Simulation summary

| Compound | Symmetry | System | Theory | Remark | Result | experiment |
|---|---|---|---|---|---|---|
| chalcopyrite cadmium germanium diarsenide | - | - | DFT (PBEsol) | - | volume 25 Å³ per atom | - |
| ZrSe2 | P21/m | - | r2SCAN meta-GGA | without LO-TO splitting | highest zone-center phonon 238 cm⁻¹ | - |
| As2 Ga5 N3 | R3m | +1% biaxial strain in the (10-10) plane | DFT (PBEsol) | - | volume 16 Å³ per atom | - |
| CaCu2SiS4 | I-42m | +1.6% uniaxial strain along [100], other dimensions held | GW (G₀W₀@r2SCAN) | - | theoretical band gap 2.6 eV | - |
| Sr2Ge | Fm-3m | -0.5% uniaxial strain along [111] | AM05 | - | energy relative to the unstrained cell 0.094 meV/atom; uniaxial stress, positive in tension -0.161 GPa | - |
| hexagonal barium dibromide | P-62m | - | DFT (PBEsol) | - | theoretical smallest direct gap 3.674 eV | - |
| HgCd4STe4 | R3m | - | HSE06 hybrid DFT | - | theoretical band gap 0.7 eV | - |
| ScAlCO | P63mc | +1.6% uniaxial strain along [1-100], other dimensions held | DFT-LDA | - | theoretical band gap 1.0 eV | - |
| ordered NbW0.5Mo0.5 | P4mm | - | HSEsol | - | volume 16 Å³ per atom | - |
| Al2 Gd1 Pt5 | I4/mmm | - | r2SCAN meta-GGA | - | density of states within about 0.2 eV of the Fermi level 0.218 states/eV per atom; spin polarisation near the Fermi level -5.15 %; shear modulus (Hill average) 68.41 GPa; Young's modulus (Hill average) 182.9 GPa; elastic constant C11 266.8 GPa; elastic constant C12 148.2 GPa | - |
| Co1 Sc1 Zn1 Zr1 | P4mm | - | DFT-LDA | - | magnetic moment 0.0 μB per atom | - |
| Al1 B2 Sb3 | P3m1 | - | rMS-RPBEl | - | volume 22 Å³ per atom | - |
| Cd1 Cl2 H2 O2 Pb1 | P3m1 | - | GW (G₀W₀@HSE06) | - | theoretical smallest direct gap 5.319 eV | - |
| InN | F-43m | -1.2% biaxial strain in the (001) plane | GFN1-xTB (tight binding) | - | volume 17 Å³ per atom | unstrained InN (P63mc): volume = 15.39 Å³/atom (diffraction) |
| Cs1 S2 Sc1 | P6_3/mmc | at 6 GPa | r2SCAN+D3(BJ)-ATM | - | lowest optical phonon at the zone centre (negative if imaginary) 59.54 cm⁻¹; mean electronic relative permittivity 5.699; long-wavelength refractive index (mean over directions) 2.387; birefringence (extraordinary less ordinary index) -0.173 | - |
| Cd3ZnS3Se | R3m | - | DFT (PBEsol) | - | hole mass (harmonic mean over directions) 0.276 m_e; shear modulus (Hill average) 19.93 GPa; Young's modulus (Hill average) 54.04 GPa; elastic constant C11 94.25 GPa; elastic constant C12 48.05 GPa | - |
| Mg2BeHgZn2Te6 | C2 | +4.5% shear strain between [100] and [010] | DFT (PBEsol) | - | lowest optical phonon at the zone centre (negative if imaginary) 33.16 cm⁻¹ | - |
| Ag1 Au1 Sr2 | P4/mmm | - | MS2 | - | density of states within about 0.2 eV of the Fermi level 0.718 states/eV per atom; mean Fermi velocity 5.300 10⁵ m/s | - |
| As1 B1 Si2 | I-42d | +1% biaxial strain in the (100) plane | MACE-MPA-0 (machine-learned potential) | - | lowest optical phonon at the zone centre (negative if imaginary) 93.51 cm⁻¹ | - |
| I1 K1 O6 Pt1 | P312 | +1.5% biaxial strain in the (11-20) plane, other dimensions held | r2SCAN meta-GGA | - | lowest optical phonon at the zone centre (negative if imaginary) 96.26 cm⁻¹; mean electronic relative permittivity 3.785; long-wavelength refractive index (mean over directions) 1.945 | - |
| Cd1 Mg1 Te7 Zn5 | Cm | - | HSE06 hybrid DFT | without LO-TO splitting | highest zone-center phonon 261 cm⁻¹ | - |
| InAu2Sb | Pm | - | vdW-DF3-opt1 | doubtful: it includes the strain energy of another functional's geometry | formation energy -0.1 eV per atom | - |
| Br2 Ca1 Cd1 O2 Pb1 | Cm | - | DFT (PBEsol) | - | elastic Debye temperature 196.2 K | - |
| Au2 Ni1 O2 Se2 Sr2 | I4/mmm | on the lattice of Sr2Ag2NiO2Se2 | DFT (PBEsol) | - | density of states within about 0.2 eV of the Fermi level 0.559 states/eV per atom; spin polarisation near the Fermi level -49.84 %; largest spin moment on one atom 0.488 μB | - |
| Ga1 In1 Se3 | P2_1/m | - | DFT-LDA | without LO-TO splitting | highest zone-center phonon 273 cm⁻¹ | - |
| h-TiAl2 | - | - | EAM (force field) | - | lowest optical phonon at the zone centre (negative if imaginary) 201.9 cm⁻¹ | - |
| Al5 Co4 Pt1 | P4/mmm | +1.12% shear strain between [110] and [001] | HSE06 hybrid DFT | - | density of states within about 0.2 eV of the Fermi level 0.130 states/eV per atom; energy relative to the unstrained cell 0.553 meV/atom; shear stress 1.365 GPa | - |
| NbNi4 | I4/m | - | DFT-LDA | - | density of states within about 0.2 eV of the Fermi level 1.163 states/eV per atom | - |
| Cu4 Hf1 Sc1 | P4/mmm | - | AM05 | - | volume 15 Å³ per atom | - |
| Ba1 Ca1 Cu1 | P4/nmm | - | PET-OMAD-S (machine-learned potential) | - | elastic constant C44 7.55 GPa; Poisson's ratio (Hill average) 0.293; longitudinal speed of sound in a polycrystal 2.845 km/s; transverse speed of sound in a polycrystal 1.539 km/s; elastic Debye temperature 161.4 K | - |
| Al1 In4 P4 Sb1 | Imm2 | - | DFT (PBEsol) | - | electron effective mass 0.06 electron masses | - |
| In1 La2 Mg1 N1 | P4/mmm | - | DFT (PBEsol) | - | volume 23 Å³ per atom | - |